Simulation summary

At the LDA level, a Sn(Al) center in ScLaBiAlO6 [#146] (1 in 4) shows a length of lattice vector a of 5.550 Å, a unit cell dimension c of 13.48 Å, an average bond length at the dopant site (6 nearest neighbors) of 2.045 Å and a relative change in volume per atom of 2.174 %.

At the PBEsol level, a Cu(Fe) center in NaFeAs [#129] (12.5% Cu) (remark: doubtful: the cells may be in different spin or electronic states, so their differences needn't come from the stated change) shows a length of lattice vector a of 3.910 Å, a unit cell dimension c of 6.910 Å and a relative change in volume per atom of 2.671 %.

At the r2SCAN level, Si5C3 [P-43m] shows a length of lattice vector a of 4.645 Å.

At the PBEsol level, LiYHfZr [#156] shows a length of lattice vector a of 3.220 Å and a unit cell dimension c of 10.60 Å.

According to r2SCAN, Y substituting for Hf in HfZr4 [P-6m2] (16.7% Y) has a length of lattice vector a of 3.252 Å, a unit cell dimension c of 25.69 Å, an average bond length at the dopant site (12 nearest neighbors) of 3.267 Å and a relative change in volume per atom of 1.119 %.

According to PBE, WMo3C4 [Pmm2] has a length of lattice vector a of 2.828 Å, a unit-cell edge length b of 5.831 Å and a unit cell dimension c of 5.049 Å.

According to r2SCAN, Na2SeO4 [#70] has a length of lattice vector a of 6.090 Å, a unit-cell edge length b of 10.09 Å, a unit cell dimension c of 12.55 Å, a mass density of 3.256 g/cc, a ⟨dNN⟩ of 1.841 Å and an average distance between Se and its 4 nearest neighbours of 1.648 Å. Measurements on it find a = 6.099, b = 10.163, c = 12.59 Å (diffraction, on the paper's own axes) and a density of 3.21 g/cm³ (290 K).

At the PBEsol level, a C(N) center (site 4 of 6) in ScInN2 [#156] (1 in 18) shows a length of lattice vector a of 3.249 Å, a unit cell dimension c of 15.64 Å, an average bond length at the dopant site (6 nearest neighbors) of 2.272 Å and a relative change in volume per atom of 0.631 %.